Calculated properties

Calculations on LiSc (P4/mmm) (1 + 1 superlattice) with DFT (r2SCAN) yield a DOS within ~0.4 eV of EF of 1.129 states/eV per atom.
Calculations on trigonal GaAlNAs (P3m1, no. 156) with AM05 yield a DOS within ~0.4 eV of EF of 0.144 states/eV per atom.
With DFT (PBEsol), we obtain for trigonal lithium copper mercury antimonide Li2CuHgSb2 (P3m1, no. 156) ((1,1) superlattice) a DOS within ~0.4 eV of EF of 0.279 states/eV per atom.
With vdW-DF-cx, we obtain for rock-salt HfC (Fm-3m) a DOS within ~0.4 eV of EF of 0.151 states/eV per atom.
With DFT (PBEsol), we obtain for tetragonal Fe-Co-Ni-Pt compound Fe2Co2NiPt (P4mm, no. 99) ((2,2) superlattice) a DOS within ~0.4 eV of EF of 1.187 states/eV per atom, an electron spin polarization in an energy window around EF of -52.03 % and a maximum local spin moment of 2.659 μ_B.
With DFT (r2SCAN), we obtain for trigonal Hg2SiGeN4 (P3m1, no. 156) ((1,1) superlattice) (remark: doubtful) a DOS within ~0.4 eV of EF of 0.090 states/eV per atom.
With DFT (PBEsol), we obtain for Rh a DOS within ~0.4 eV of EF of 1.342 states/eV per atom, a direction-averaged Drude plasma frequency of 10.22 eV and a (ρλ)_avg over directions of 3.222 10⁻¹⁶ Ω m². Experiment gives it a plasma energy of 5.19 eV (from infrared Drude fit, optical). Experiment gives Rh (Fm-3m) a product of resistivity and mean free path of 4.5 10⁻¹⁶ Ω m² (film, by Fuchs' model, Fuchs-Sondheimer fit of resistivity against thickness).
With PBE+D3(BJ), we obtain for TaNbS2Se2 (P3m1) (4 + 4 superlattice) (remark: doubtful) a DOS within ~0.4 eV of EF of 0.654 states/eV per atom.
With rev-vdW-DF2, we obtain for hexagonal Lu-Au-Sn compound LuAuSn (P6_3mc, no. 186) a DOS within ~0.4 eV of EF of 0.176 states/eV per atom.
Calculations on orthorhombic titanium sulfide TiS (Cmcm, no. 63) with DFT (PBEsol) (remark: doubtful: the average over energy may be far from the value at the Fermi level itself, and can even change the other way) yield a DOS within ~0.4 eV of EF of 0.560 states/eV per atom.
Calculations on trigonal HfTiCN (P3m1, no. 156) with DFT (LDA) yield a DOS within ~0.4 eV of EF of 0.378 states/eV per atom.
With DFT (PBE), we obtain for orthorhombic Mn-Fe-Ni compound MnFe2Ni (Pmmm, no. 47) (remark: doubtful) a DOS within ~0.4 eV of EF of 1.061 states/eV per atom.
Calculations on trigonal HfNbCN (P3m1, no. 156) with DFT (PBE) yield a DOS within ~0.4 eV of EF of 0.190 states/eV per atom.
With WC, we obtain for trigonal ordered Ga0.5Al0.5Bi (P3m1, no. 156) a DOS within ~0.4 eV of EF of 0.088 states/eV per atom.
With DFT (PBEsol), we obtain for Ta2Nb2C2TeS (Pmm2) (3 + 3 superlattice) (remark: doubtful: the average over energy may be far from the value at the Fermi level itself, and can even change the other way) a DOS within ~0.4 eV of EF of 0.283 states/eV per atom.
With DFT (PBE), we obtain for hexagonal close-packed Ni a DOS within ~0.4 eV of EF of 1.732 states/eV per atom, an electron spin polarization in an energy window around EF of -68.66 % and a maximum local spin moment of 0.604 μ_B. When Ni (Fm-3m) is measured, the ordered moment is 0.6 μB (for Ni, reduced to saturation at 0 K).
With RPBE, we obtain for hexagonal Co-Mn compound CoMn (P-6m2, no. 187) a DOS within ~0.4 eV of EF of 1.344 states/eV per atom.
With DFT (r2SCAN), we obtain for Au a DOS within ~0.4 eV of EF of 0.270 states/eV per atom, a direction-averaged Drude plasma frequency of 9.110 eV and a (ρλ)_avg over directions of 8.548 10⁻¹⁶ Ω m². In experiments on it, the plasma energy is 9.01 eV (unscreened Drude value).
Calculations on hexagonal tantalum titanium boride TaTiB4 (P6/mmm, no. 191) ((1,1) superlattice) with DFT (PBE) yield a DOS within ~0.4 eV of EF of 0.230 states/eV per atom.
With PBE+D2, we obtain for tetragonal In-Mn-Ni compound In2MnNi (P4/mmm, no. 123) a DOS within ~0.4 eV of EF of 0.578 states/eV per atom, an electron spin polarization in an energy window around EF of -20.26 % and a maximum local spin moment of 3.349 μ_B.
With DFT (LDA), we obtain for Ta2WCo (Fm-3m) a DOS within ~0.4 eV of EF of 0.814 states/eV per atom, an electron spin polarization in an energy window around EF of 10.67 % and a maximum local spin moment of 0.774 μ_B.
Calculations on ε-Ti2N (P4_2/mnm, no. 136) with PW91 yield a DOS within ~0.4 eV of EF of 0.528 states/eV per atom.
With rSCAN, we obtain for trigonal Sn2S2SeTe (P3m1, no. 156) a DOS within ~0.4 eV of EF of 0.218 states/eV per atom.
Calculations on Zr3CN (R-3) with DFT (PBEsol) yield a DOS within ~0.4 eV of EF of 0.603 states/eV per atom.
With DFT (PBEsol), we obtain for tetragonal Ag-Cu-In compound AgCu2In (P4/mmm, no. 123) a DOS within ~0.4 eV of EF of 0.288 states/eV per atom.
Calculations on monoclinic platinum ruthenium nickel germanide PtRuNi2Ge4 (Pm, no. 6) with DFT (PBE) yield a DOS within ~0.4 eV of EF of 0.442 states/eV per atom.
Calculations on hexagonal close-packed Lu with DFT (PBE) yield a DOS within ~0.4 eV of EF of 1.534 states/eV per atom.
Calculations on HfTiSiGe (Pm) with DFT (PBE) yield a DOS within ~0.4 eV of EF of 0.378 states/eV per atom.
Calculations on trigonal indium manganese aluminum oxide In2MnAlO6 (P-3m1, no. 164) ((2,2) superlattice) with DFT (PBEsol) yield a DOS within ~0.4 eV of EF of 0.089 states/eV per atom, an electron spin polarization in an energy window around EF of -11.89 % and a maximum local spin moment of 3.309 μ_B.
With DFT (PBEsol), we obtain for orthorhombic Ba-Al-Ga compound BaAl2Ga2 (Fmmm, no. 69) ((3,3) superlattice) (remark: doubtful: differences from other cells or methods may come from unequal k-meshes, smearings or other settings) a DOS within ~0.4 eV of EF of 0.278 states/eV per atom.
With DFT (PBE), we obtain for ZrTiGe2 (Pmma) a DOS within ~0.4 eV of EF of 0.546 states/eV per atom.
With DFT (r2SCAN), we obtain for monoclinic Co2Ni2SiGe3 (Pm, no. 6) ((1,1) superlattice) a DOS within ~0.4 eV of EF of 0.332 states/eV per atom.